PBEsol predicts that SrMgCu2As2 (space group P-3m1, trigonal) has an average volume per atom of 18.6 Å³ per atom.

r2SCAN+D3(BJ) gives Hf4O4TeS3 (space group I4mm, tetragonal) a strong-absorption onset (α = 10 μm⁻¹) of 2.841 eV, a reflectivity R(λ = 589 nm) of 25.22 %, a n at 589 nm of 3.016, a k (589 nm) of 0.062, a n at 193 nm of 2.448 and a k (193 nm) of 1.786.

r2SCAN gives La2Pd3Au4 (space group Fmmm, orthorhombic) (-3% (100) biaxial strain) a density of states within about 0.2 eV of the Fermi energy of 0.394 states/eV per atom, a strain-induced change in total energy of 27.88 meV/atom and a mean in-plane stress σ_∥ (positive = tensile) of -7.743 GPa.

r2SCAN gives Cr3Si-type V3Pt an average volume per atom of 13.7 Å³ per atom. In experiments on it, the volume is 13.89 Å³/atom (diffraction).

r2SCAN predicts that CeRhIn (space group P-62m, hexagonal) (-1.5% (0001) biaxial strain) has a cell length a of 7.462 Å, a c-axis length of 4.029 Å, a volumetric mass density of 9.176 g/cm³, a mean nearest-neighbor separation of 2.860 Å, a minimum first-shell distance around Rh of 2.744 Å and a first-shell Rh bond distance (max.) of 3.019 Å. Measurements on unstrained CeRhIn (P-62m) find a = 7.552, c = 4.055 Å.

DD-PBE0 predicts that Cs3K2AuBi2 (space group R-3m, rhombohedral) has a theoretical minimum vertical band gap of 1.253 eV.

LDA+U predicts that RbCrSnSe4 (space group P1, triclinic) has a maximum site-projected spin moment of 3.318 μB.

r2SCAN gives Rb3SbBr6 (space group Fm-3m, cubic) (pressurized to 3 GPa) a cell length a of 11.42 Å, a volumetric mass density of 3.822 g/cm³, a mean nearest-neighbor separation of 3.009 Å, a minimum first-shell distance around Br of 2.717 Å, a first-shell Br bond distance (max.) of 2.717 Å and a ΔV/V_0 of -13.29 %.

PBEsol predicts that Sr2Mg2SiGe (space group Pmc21, orthorhombic) (in the Ba2Mg2SiGe lattice) has a reflectivity R(λ = 589 nm) of 60.13 %, a n at 589 nm of 4.066, a k (589 nm) of 3.889, a n at 193 nm of 0.624 and a k (193 nm) of 1.637.

G0W0+BSE gives SrSnTi2O6 (space group R3, rhombohedral) (in the SrSnHf2O6 lattice) a binding energy of the lowest zero-momentum exciton of 0.473 eV and a n at 589 nm including e–h interaction of 2.287.

PET-MAD-S 1.6 (machine-learned potential) gives La3Au3Bi2AsH3 (space group R3, rhombohedral) a min. optical phonon freq. at Γ (imag. as negative) of 37.27 cm-1.

HSE06 predicts that In4NAs2Sb (space group P-4m2, tetragonal) (remark: doubtful: it includes the strain energy of another functional's geometry) has a formation energy of -0.05 eV per atom.